DFT results

Pb4Se3Te (space group Cmmm), neutral Pb interstitial, 32-atom cell by LC-ωPBE (remark: doubtful) -> calculated largest gap near E_F 3.633 eV
AgZrPO5 (space group C2/c), As substituting for P (As_{P}), 1 in 4 by HSE12s -> calculated largest gap near E_F 4.823 eV, calculated energy separation between the highest filled and lowest empty states 4.823 eV
tetragonal silver indium selenide, S substituting for Se (S_{Se}), 1 in 20 by DFT-HSE06 -> calculated largest gap near E_F 1.078 eV, calculated energy separation between the highest filled and lowest empty states 1.078 eV [observed: undoped AgInSe2 (I-42d): band gap = 1.2 eV]
RbK2SbBr6 (space group R3), neutral missing Rb atom (v_{Rb}), 40-atom cell by DFT-r2SCAN -> calculated largest gap near E_F 3.232 eV, calculated energy separation between the highest filled and lowest empty states 0.000 eV
Pb2AlTaO6 (space group R-3) by DFT-HSE06 -> calculated largest gap near E_F 3.782 eV, calculated energy separation between the highest filled and lowest empty states 3.782 eV
In2SnMoO8 (space group Cmmm), neutral missing In atom (v_{In}), 24-atom cell by DFT-PBEsol -> calculated largest gap near E_F 0.867 eV, calculated energy separation between the highest filled and lowest empty states 0.142 eV
MgHgZn2Te4 (space group I-4) by DFT-HSE06 -> calculated largest gap near E_F 1.714 eV, calculated energy separation between the highest filled and lowest empty states 1.714 eV
HP-clinoenstatite magnesium metasilicate by DD-RSH-CAM -> calculated largest gap near E_F 9.131 eV, calculated energy separation between the highest filled and lowest empty states 9.131 eV [observed: MgSiO3 (enstatite, Pbca): band gap = 8.8 eV (300 K, normal-incidence specular reflectance)]
Mg3Cd2Zn3S8 (space group Pm), In substituting for Mg (site 3 of 3), 1 in 6 by r²SCAN0 (remark: doubtful) -> calculated largest gap near E_F 2.307 eV, cell spin magnetic moment 0.500 Bohr magnetons, highest spin magnetic moment among all atomic sites 0.134 Bohr magnetons
La3ScO6 (space group Amm2), Cl substituting for O (next to 2 Sc), 1 in 18 by SCAN+rVV10 -> calculated largest gap near E_F 3.667 eV, calculated energy separation between the highest filled and lowest empty states 0.305 eV
HHgOF (space group P212121), Cd substituting for Hg (Cd_{Hg}), 1 in 8 by r²SCAN0 -> calculated largest gap near E_F 3.702 eV, calculated energy separation between the highest filled and lowest empty states 3.702 eV
BaSr2Sc2O6 (space group I4/mmm), neutral Sr interstitial, 33-atom cell by r²SCAN+D3(BJ)-ATM -> calculated largest gap near E_F 2.310 eV, calculated energy separation between the highest filled and lowest empty states 0.000 eV
SrS2 (strontium disulfide) (space group C2/c), neutral S self-interstitial (S_{i}), 24-atom cell by DFT (LDA) -> calculated largest gap near E_F 1.094 eV, calculated energy separation between the highest filled and lowest empty states 1.094 eV [observed: SrS2 (C2/c): band gap = 2.47 eV (nanostructure, diffuse reflectance)]
cubic SrTiO3 (space group Pm-3m), Br substituting for O, 1 in 24 by DFT-PBEsol -> calculated largest gap near E_F 1.750 eV, calculated energy separation between the highest filled and lowest empty states 0.000 eV [observed: undoped SrTiO3 (cubic perovskite, Pm-3m): band gap = 3.25 eV]
ordered Cd0.5Zn0.5Se (space group I-42d) by DFT-HSE06 -> calculated largest gap near E_F 1.823 eV, calculated energy separation between the highest filled and lowest empty states 1.823 eV [observed: Cd0.5Zn0.5Se (alloy, F-43m): band gap = 2.1 eV (experimental value quoted from Adachi's 2009 compilation)]
lacroixite (NaAlPO4F), As substituting for P (As_{P}), 1 in 4 by DFT-PBEsol -> calculated largest gap near E_F 4.690 eV, calculated energy separation between the highest filled and lowest empty states 4.690 eV
Ag2HgGeS2Se2 (space group C2), neutral antisite S on the Se sublattice (S_{Se}), 32-atom cell by DFT-HSE06 -> calculated largest gap near E_F 0.911 eV, calculated energy separation between the highest filled and lowest empty states 0.911 eV
Ga8P3As3Sb2 (space group Amm2) by DFT-HSE06 -> calculated largest gap near E_F 1.064 eV, calculated energy separation between the highest filled and lowest empty states 1.064 eV
WSTe, neutral missing W atom (v_{W}) (12-fold site) in a sheet, 36-atom cell by DFT-r2SCAN -> calculated largest gap near E_F 0.309 eV, calculated energy separation between the highest filled and lowest empty states 0.309 eV
ordered PbS0.25Se0.75 (space group Pmm2) by DFT-HSE06 -> calculated largest gap near E_F 0.657 eV, calculated energy separation between the highest filled and lowest empty states 0.657 eV
MgAl2Se4, 2D form by HISS -> calculated largest gap near E_F 2.704 eV, calculated energy separation between the highest filled and lowest empty states 2.704 eV
Hf2Sn2PtSe10, As substituting for Se (As_{Se}) (site 3 of 10) in a sheet, 10% As by r²SCAN+D3(BJ) -> calculated largest gap near E_F 0.425 eV, calculated energy separation between the highest filled and lowest empty states 0.000 eV
CsIn3 (space group F222) by DFT-HSE06 -> calculated largest gap near E_F 0.243 eV, calculated energy separation between the highest filled and lowest empty states 0.243 eV
HgGa4Sb4Se (space group R3m) by HSE12s+SOC -> calculated largest gap near E_F 0.363 eV, calculated energy separation between the highest filled and lowest empty states 0.363 eV